Calculated properties

When rhombohedral ScCrS3 (R-3) is calculated with HSE, the theoretical max. energy gap near EF is 1.732 eV, the theoretical energy separation between the highest filled and lowest empty states is 1.732 eV and the largest atomic spin magnetic moment is 3.028 μ_B.
When a Ti_In center in wolframite-type InVO4 (P2/c) (substitution level 1/4) is calculated with GGA-PBEsol (remark: doubtful), the theoretical max. energy gap near EF is 1.857 eV.
Experimentally, ZnO (P63mc) has a band gap of 3.24 eV (powder, diffuse reflectance). When rock-salt ZnO (Fm-3m) is calculated with v2-sregTM, the theoretical max. energy gap near EF is 1.063 eV and the theoretical energy separation between the highest filled and lowest empty states is 1.063 eV.
We ran SCAN0 on HfVO4 (P2/c) (remark: doubtful) and found that its theoretical max. energy gap near EF is 3.756 eV.
We ran HSE on a Ga_In center in orthorhombic In2SnO5 (Cmcm) (substitution level 1/8) and found that its theoretical max. energy gap near EF is 3.089 eV and its theoretical energy separation between the highest filled and lowest empty states is 3.089 eV.
We ran HSE on a Sn_Sb center (next to 2 Al, 1 Ga and 1 In) in monoclinic InGaAlSb3 (Pm) (substitution level 1/12) and found that its theoretical max. energy gap near EF is 0.675 eV and its theoretical energy separation between the highest filled and lowest empty states is 0.000 eV.
We ran HSE on trigonal SrInP (P3m1) and found that its theoretical max. energy gap near EF is 0.967 eV and its theoretical energy separation between the highest filled and lowest empty states is 0.967 eV.
As measured, undoped SiC (4H, P63mc) has a band gap of 3.3 eV. When a S_C center (site 1 of 2) in 4H-SiC (substitution level 1/16) is calculated with HSE, the theoretical max. energy gap near EF is 0.890 eV and the theoretical energy separation between the highest filled and lowest empty states is 0.890 eV.
In the lab, undoped SnS2 (P-3m1) shows a band gap of 2.34 eV (indirect absorption edge at 5-300 K). When a Te_Sn center in 2H-SnS2 (substitution level 1/9) is calculated with vdW-DF-C09, the theoretical max. energy gap near EF is 1.020 eV and the theoretical energy separation between the highest filled and lowest empty states is 1.020 eV.
We ran HSE on tetragonal ordered Hf0.25Zr0.75O2 (I-42m) and found that its theoretical max. energy gap near EF is 5.823 eV and its theoretical energy separation between the highest filled and lowest empty states is 5.823 eV.
Experimentally, KTaO3 (Pm-3m) has a band gap of 3.5 eV (n-type). We ran HSE on a Ru_Ta center in cubic KTaO3 (substitution level 1/8) and found that its theoretical max. energy gap near EF is 1.998 eV, its theoretical energy separation between the highest filled and lowest empty states is 1.998 eV, its total spin moment ms of the cell is 3 μ_B and its largest atomic spin magnetic moment is 1.779 μ_B.
We ran RS-DDH on a neutral Li_i center in rhombohedral K3CuC4N4 (R3c) (24-atom simulation cell) and found that its theoretical max. energy gap near EF is 4.084 eV, its theoretical energy separation between the highest filled and lowest empty states is 2.379 eV, its total spin moment ms of the cell is 1 μ_B and its largest atomic spin magnetic moment is 0.051 μ_B.